First-principles data

| Formula | Space group | System | measured | Method | Remark | Result |
|---|---|---|---|---|---|---|
| WMoSe2Te2 | P3m1 | -1.5% uniaxial strain along [11-20] | - | LDA | - | hole effective mass m_h* harmonically averaged over directions 1.247 m_e |
| germanium phosphide (GeP) | - | freestanding sheet | - | PBEsol | - | hole effective mass m_h* harmonically averaged over directions 0.412 m_e |
| beryllium carbide (Be2C) | Fm-3m | - | - | r2SCAN | - | hole effective mass m_h* harmonically averaged over directions 0.298 m_e |
| GeSi2 | P3m1 | +1% uniaxial strain along [0001] | - | PBEsol | - | hole effective mass m_h* harmonically averaged over directions 0.167 m_e; energy relative to the unstrained structure 1.055 meV atom⁻¹; uniaxial stress (tension positive) 1.665 GPa |
| SnSi4C5 | P3m1 | - | - | r2SCAN | - | hole effective mass m_h* harmonically averaged over directions 0.585 m_e |
| Li2TaNbO6 | R3 | - | - | PBEsol | - | hole effective mass m_h* harmonically averaged over directions 2.119 m_e |
| ilmenite NaSbO3 | R-3 | +0.5% biaxial strain in the (0001) plane | - | PBEsol | doubtful | hole effective mass m_h* harmonically averaged over directions 4.481 m_e |
| ordered W0.5Mo0.5Se2 | - | freestanding sheet, +0.8% biaxial strain in its plane | - | PBE | - | hole effective mass m_h* harmonically averaged over directions 0.524 m_e; energy relative to the unstrained structure 1.491 meV atom⁻¹; mean in-plane 2D stress (positive = tensile) 1.071 N/m |
| γ-copper(I) chloride | - | - | hole mass 1.8 m_e (single crystal), shear modulus 8.9 GPa, Young's modulus 24.8 GPa, C11 45.4 GPa (single crystal, 300 K), C12 36.2 GPa (sphalerite, 300 K) | PBE+U | - | hole effective mass m_h* harmonically averaged over directions 0.950 m_e; G_Hill 12.19 GPa; Young's modulus (Voigt–Reuss–Hill average) 33.31 GPa; single-crystal elastic constant C11 50.18 GPa; single-crystal elastic constant C12 37.26 GPa |
| MgZn5O6 | Cm | -1% uniaxial strain along [100] | - | PBEsol | - | hole effective mass m_h* harmonically averaged over directions 0.577 m_e; energy relative to the unstrained structure 0.467 meV atom⁻¹; uniaxial stress (tension positive) -1.143 GPa |
| Li2VNbO6 | R3 | - | - | PBE | doubtful | hole effective mass m_h* harmonically averaged over directions 3.034 m_e |
| Li4AgBr5 | R-3m | on the lattice of Li4AgCl5 | - | r2SCAN | doubtful | hole effective mass m_h* harmonically averaged over directions 1.383 m_e |
| Mg3ZnGe2O8 | R-3m | - | - | PBEsol+D3(BJ) | doubtful | hole effective mass m_h* harmonically averaged over directions 1.360 m_e |
| Ga5AlN6 | Cm | - | - | PBE+D3 | - | hole effective mass m_h* harmonically averaged over directions 0.447 m_e |
| ordered W0.25Mo0.75S2 | Pmm2 | +1% biaxial strain in the (010) plane | - | rSCAN | - | hole effective mass m_h* harmonically averaged over directions 0.695 m_e |
| Al3BN4 | P-43m | +1.2% biaxial strain in the (001) plane | - | PBEsol | - | hole effective mass m_h* harmonically averaged over directions 0.861 m_e; energy relative to the unstrained structure 2.766 meV atom⁻¹; mean in-plane normal stress in the tension-positive convention 4.040 GPa |
| tin disulfide (SnS2) | - | freestanding sheet | - | PBEsol | - | hole effective mass m_h* harmonically averaged over directions 0.446 m_e |
| Ba2ZrTiO6 | Amm2 | -1% uniaxial strain along [100] | - | LDA+U | - | hole effective mass m_h* harmonically averaged over directions 1.323 m_e |
| ordered Sn0.2Ge0.8Te | Cm | +2.4% biaxial strain in the (001) plane | - | GLLB-SC | doubtful: the k-points may have missed a band edge, or a crossing of bands | hole effective mass m_h* harmonically averaged over directions 0.137 m_e |
| Cd3BeS3Se | R3m | - | - | PBEsol | doubtful | hole effective mass m_h* harmonically averaged over directions 0.882 m_e |
| ordered Ge0.2Si0.8C | P3m1 | +0.5% biaxial strain in the (0001) plane | - | PBE+D3 | - | hole effective mass m_h* harmonically averaged over directions 0.579 m_e |
| zinc orthostannate (Zn2SnO4) | Pbam | +1% biaxial strain in the (001) plane | - | PBEsol | doubtful | hole effective mass m_h* harmonically averaged over directions 4.149 m_e |
| CaTiMoO6 | P312 | - | - | AM05 | doubtful | hole effective mass m_h* harmonically averaged over directions 1.882 m_e |
| MgPbSe2 | R3m | - | - | PBEsol | doubtful | hole effective mass m_h* harmonically averaged over directions 0.576 m_e |